DFT results

A (10-10)-oriented surface of zinc(II) oxide (ZnO) (slab thickness = 5.6 Å) was studied in PBE+rVV10L (remark: doubtful: it includes the strain energy of another functional's geometry), where its surface energy equals 1.04 J/m².

V_{Cu}⁰ in KCuO [I4/mmm] (36-atom supercell, referenced to the pure elements) was studied in PW91 (remark: doubtful: it includes the strain energy of another functional's geometry), where its defect formation energy equals 1.16 eV.

ScGeBiTe4 [R3m] was studied in DFT-LDA, where its bulk modulus equals 44 GPa.

A (11-20)-oriented surface of ordered In0.25Ga0.5Al0.25Sb [P3m1] (slab thickness = 8.8 Å) was studied in PET-MAD-S 1.6+D3(BJ) (machine-learned potential), where its surface energy equals 0.61 J/m².

A (0001)-oriented surface of YbMg2Sb2 [P-3m1] (slab thickness = 14.8 Å) was studied in DFT (PBE) (remark: doubtful: it includes the strain energy of another functional's geometry), where its surface energy equals 0.53 J/m².

Sb_{Sn} in Cs2SnBrI5 [I4mm] (site fraction 1/4) was studied in PBE0, where its theoretical widest gap near the Fermi level equals 1.544 eV, its theoretical gap between filled and empty levels equals 0.385 eV and its largest spin moment on one atom equals 0.094 μB. Measurements on Cs2SnBrI5 (alloy, Fm-3m) find an optical gap of 1.38 eV (film, UV-vis-NIR absorption edge).

Within DFT-LDA, NbWTi2O8 [Pm] is found to have an energy of formation of -3.03 eV per atom.

Within MACE-MPA-0+D3(BJ) (machine-learned potential), ordered Zr0.5Ti0.5PCl [Pm] (remark: without LO-TO splitting) is found to have a top optical phonon of 330 cm⁻¹.

Within DFT (PBEsol), the (110) surface of CaSO4 [F-43m] (12.0 Å film) is found to have a surface energy of 0.17 J/m².

Within DFT (PBEsol), a (100)-oriented surface of BAlN2 [Pmn2_1] (slab thickness = 4.2 Å) is found to have a surface energy of 1.56 J/m².

Within PBE+D3(BJ), a 2D sheet of HfZr2Se6 [C2/m] (number of layers: 1) is found to have a cleavage energy of 0.44 J/m².

Within SCAN, a (010) film of TiSi (about 10 Å thick, with Zr for the outermost Ti) is found to have a theoretical band gap of 0.00 eV.